{"formula": "Ru4Hf3Ge4", "sg": "Immm", "xc": "vdW-DF3-opt1", "V/N [Å3/atom]": 16}
{"formula": "wadsleyite-type zinc orthosilicate", "case": "(001)-plane biaxial strain: -3%", "xc": "DFT (r2SCAN)", "V/N [Å3/atom]": 10, "experiment": "unstrained Zn2SiO4 (Imma): volume = 9.90 Å³/atom (diffraction)"}
{"formula": "CdInTlGeS4", "sg": "I222", "xc": "DFT (r2SCAN)", "V/N [Å3/atom]": 25}
{"formula": "Ni2Ru2MoTaSi6", "sg": "Cm", "case": "+1% strain applied along the [001] axis", "xc": "DFT (r2SCAN)", "V/N [Å3/atom]": 15}